Crystal  Space group  System  Theory  Volume [Å³ per atom]  measured
CuGaI4  P2/m  at 6 GPa  PBE+D3(BJ)  26  CuGaI4 (I-4) at ambient pressure: volume 35.91 Å³/atom (diffraction)
Cu2InGaO4  P-3m1  -  GGA-PBEsol  12  -